Calculations on Sn3C2Ge in P3m1 with GGA-PBE yield a DOS near E$_{F}$ (about ±0.4 eV) of 0.200 states/eV per atom.
Calculations on NiSnAs$_{2}$ in R3m with PET-OMat-S (machine-learned potential) yield an elastic constant C$_{44}$ of 11.54 GPa, a ν (Hill average) of 0.395, a longitudinal wave velocity of the polycrystalline aggregate of 3.838 km/s, a shear sound speed (polycrystalline) of 1.599 km/s and an elastic Debye temperature θ$_{D}$ of 188.3 K.
Calculations on an ultrathin sheet of PbSb$_{2}$Te$_{4}$ in R$\bar{3}$m (thickness of 2 layers) with LDA yield a valence band maximum below the vacuum level of 5.04 eV.
With r²SCAN, we obtain for the neutral O vacancy (V$_{\mathrm{O}}$) (site 2 of 4) in andalusite (Al$_{2}$SiO$_{5}$) (32-atom supercell) a maximum atomic displacement in the host lattice of 0.311 angstrom.
Calculations on the (10-10) surface of HfZrC2 in R-3m (5.7 Å film) with GGA-PBEsol yield a surface energy γ of 4.06 J m-2.
With GGA-PBEsol, we obtain for NiAs-type platinum monobismuthide (10$\bar{1}$0) in P6$_{3}$/mmc (15.1 Å thick film) a surface energy γ of 0.73 J m-2.
With HSEsol, we obtain for an ultrathin sheet of ordered Hf$_{0.5}$Ti$_{0.5}$S$_{2}$ in P2/m (1 monolayer) a calculated band gap of 1.09 eV.
Calculations on dicalcium nitride hydride (11$\bar{2}$0) in P$\bar{3}$m1 (5.3 Å thick film) with GGA-PBE yield a surface energy γ of 1.02 J m-2.
With r²SCAN, we obtain for scrutinyite-type stannic oxide a mean atomic volume of 11.9 Å3/atom. Experimentally, SnO2 (P42/mnm) has a volume of 11.92 Å³/atom (diffraction).
Calculations on In2Ga2Te3S in R3m with MACE-MPA-0+D3(BJ) (machine-learned potential) yield a shear modulus (VRH average) of 14.97 GPa, a VRH Young's modulus of 37.43 GPa, an elastic constant C$_{11}$ of 56.63 GPa, an elastic constant C$_{12}$ of 20.98 GPa, an elastic constant C$_{13}$ of 11.39 GPa and an elastic constant C$_{33}$ of 34.12 GPa.
With GGA-PBEsol, we obtain for 3C-carborundum (110) in F$\bar{4}$3m (7.7 Å film with H-terminated surfaces) a valence band maximum below the vacuum level of 5.10 eV.
With GGA-PBEsol, we obtain for a substitutional Cd impurity at the Al site (Cd$_{\mathrm{Al}}$) in Cr$_{2}$AlB$_{2}$ in Cmmm (1 out of 5) a DOS near E$_{F}$ (about ±0.4 eV) of 0.598 states/eV per atom.
With GGA-PBEsol, we obtain for ThReB$_{4}$ in Cmmm a mean atomic volume of 10.9 Å3/atom.
With GGA-PBEsol, we obtain for H-phase Ti$_{2}$AlC a DOS near E$_{F}$ (about ±0.4 eV) of 0.394 states/eV per atom.
With revPBE, we obtain for a substitutional Ga impurity at the Pt site (Ga$_{\mathrm{Pt}}$) in IrPt$_{4}$ in I4/m (doped with 25% gallium) a DOS near E$_{F}$ (about ±0.4 eV) of 0.960 states/eV per atom.
Calculations on CuSc in Cmcm with GGA-PBEsol yield a unit cell dimension a of 3.234 angstrom, a b-axis length of 9.876 angstrom, a c-axis length of 4.280 angstrom, a volumetric mass density of 5.272 g cm⁻³, an avg. NN distance r$_{NN}$ of 2.651 angstrom and a closest atom–atom distance of 2.607 angstrom.
Calculations on In$_{3}$AsSb$_{2}$ (11$\bar{2}$0) in P3m1 (9.0 Å thick film) with GGA-PBE yield a valence band maximum below the vacuum level of 4.56 eV.
Calculations on W2B in I4/mcm (under -2% of biaxial strain in the (001) plane) with rSCAN yield a DOS near E$_{F}$ (about ±0.4 eV) of 0.511 states/eV per atom.
Calculations on the (101) surface of HfO2 in P42/nmc (8.8 Å film) with MACE-MPA-0 (machine-learned potential) yield a surface energy γ of 1.01 J m-2.
Calculations on TiPtSe2Te2 in P3m1 with PBE+D3(BJ) yield a DOS near E$_{F}$ (about ±0.2 eV) of 0.377 states/eV per atom.
With r²SCAN, we obtain for L12 MnPt$_{3}$ (111) in Pm$\bar{3}$m (11.3 Å thick film) a DOS near E$_{F}$ (about ±0.2 eV) of 0.782 states/eV per atom, a spin polarization near E$_{F}$ of 12.52 % and a highest spin magnetic moment among all atomic sites of 4.265 μ_B.
With MACE-MPA-0 (machine-learned potential), we obtain for a substitutional Al impurity at the Ge site (Al$_{\mathrm{Ge}}$) (site 3 of 3) in ordered Ge$_{1.5}$Si$_{1.5}$N$_{4}$ in Cc (1 out of 6) a substitution energy E$_{sub}$ of -2.11 eV.
With PBE+D3(BJ), we obtain for an ultrathin sheet of vanadium(IV) sulfide in P6$_{3}$/mmc (thickness of 4 layers) a DOS near E$_{F}$ (about ±0.2 eV) of 0.429 states/eV per atom, a spin polarization near E$_{F}$ of -26.12 % and a highest spin magnetic moment among all atomic sites of 0.784 μ_B.
Calculations on As substituting for C in ZnSiCS in R3m (1 in 7) with PBE+D3(BJ) (remark: doubtful: it includes the strain energy of another functional's geometry) yield a substitution energy E$_{sub}$ of -0.95 eV.
With LAK, we obtain for tantalum(V) oxide in Cmmm (remark: doubtful: it includes the strain energy of another functional's geometry) a heat of formation of -3.21 eV/atom. Experimentally, Ta2O5 (phase not stated) has a formation enthalpy of -2100 kJ/mol (298 K).
With GGA-PBE, we obtain for ordered Ta$_{0.5}$Nb$_{0.5}$N in P$\bar{6}$m2 a DOS near E$_{F}$ (about ±0.4 eV) of 0.188 states/eV per atom.
Calculations on the neutral Al vacancy (V$_{\mathrm{Al}}$) in RuCuAl$_{4}$ in I422 (24-atom supercell) with GGA-PBEsol yield a DOS near E$_{F}$ (about ±0.4 eV) of 0.468 states/eV per atom.
Calculations on Hf$_{4}$Al$_{2}$CN (11$\bar{2}$0) in P$\bar{3}$m1 (8.0 Å thick film) with GGA-PBEsol yield a WF of 3.31 eV.
Calculations on Al6PAs5 in Pm with r²SCAN yield a heat of formation of -0.65 eV/atom.
With EAM (force field), we obtain for AlCu (11$\bar{2}$0) in R$\bar{3}$m (9.6 Å thick film) a surface energy γ of 1.43 J m-2.
Calculations on ordered Si$_{0.5}$Ge$_{0.25}$Sn$_{0.25}$ (11$\bar{2}$0) in R3m (8.2 Å film with H-terminated surfaces) with r²SCAN yield a valence band maximum below the vacuum level of 4.75 eV.
Calculations on CaMgWMoO8 in I-4 with RPBE (remark: doubtful: it includes the strain energy of another functional's geometry) yield a heat of formation of -2.25 eV/atom.